rev-vdW-DF2 run on 2H-MoTe2 (space group P63/mmc), -3% biaxial strain in the (0001) plane finished: min. optical phonon freq. at Γ (imag. as negative) = 26.04 cm^-1, lattice thermal conductivity at 300 K, averaged over x, y and z = 16.75 W m-1 K-1, lattice thermal conductivity perpendicular to the c axis at 300 K = 23.77 W m-1 K-1, lattice thermal conductivity κ_L along c at 300 K = 2.709 W m-1 K-1, isotropic average of the lattice thermal conductivity tensor at 300 K in the absence of isotopic disorder = 17.74 W m-1 K-1 [observed: unstrained MoTe2 (P63/mmc): thermal conductivity = 19 W/(m K) (single crystal, in the basal plane, 300 K, beam-offset TDTR), thermal conductivity = 2.5 W/(m K) (single crystal, along c, 300 K, TDTR)]
HSE run on trigonal TlMgGaCl6 (space group P312) finished: min. optical phonon freq. at Γ (imag. as negative) = 36.56 cm^-1
GGA-PBEsol run on tetragonal LuNiSiN (space group P4/nmm) finished: min. optical phonon freq. at Γ (imag. as negative) = 98.52 cm^-1, ρ_ph(300 K) in the ab plane = 24.84 μΩ-cm, phonon-limited resistivity along the c axis at 300 K = 20.05 μΩ-cm, electron-phonon coupling parameter = 0.288, electron MFP at 300 K = 8.958 nm
SevenNet-l3i5 (machine-learned potential) run on rhombohedral K3PS3 (space group R3m) finished: min. optical phonon freq. at Γ (imag. as negative) = 49.18 cm^-1
EAM (force field) run on orthorhombic WTaMo4 (space group Cmmm) finished: min. optical phonon freq. at Γ (imag. as negative) = 133.3 cm^-1
r²SCAN run on rhombohedral Ni3AgAu2In6 (space group R-3), (0001) biaxial strain, ε = +4.5% finished: min. optical phonon freq. at Γ (imag. as negative) = 55.04 cm^-1
r²SCAN+D3(BJ) run on orthorhombic TiGeSi2O8 (space group Immm), (001)-plane biaxial strain: +1.6%, cell clamped out of plane finished: min. optical phonon freq. at Γ (imag. as negative) = 127.9 cm^-1, relative permittivity ε_r (electronic contribution, averaged over directions) = 4.438, static refractive index n(0) averaged over directions = 2.107
GGA-PBEsol run on orthorhombic Ti4Mo3Ir (space group Pmmm) finished: min. optical phonon freq. at Γ (imag. as negative) = 93.00 cm^-1, electron-phonon coupling parameter = 0.791, electron MFP at 300 K = 3.463 nm
GGA-PBEsol run on orthorhombic CrAu5 (space group Cmmm), lattice parameters set to WAu5 values finished: min. optical phonon freq. at Γ (imag. as negative) = 60.32 cm^-1
GGA-PBEsol run on monoclinic Ba4As2ClBr (space group P2/m) finished: min. optical phonon freq. at Γ (imag. as negative) = 45.91 cm^-1
GGA-PBEsol run on monoclinic Sr2Sb2O2S3 (space group C2/m) finished: min. optical phonon freq. at Γ (imag. as negative) = 30.00 cm^-1
BEEF-vdW run on monoclinic GaSBr (space group C2/m) finished: min. optical phonon freq. at Γ (imag. as negative) = 35.04 cm^-1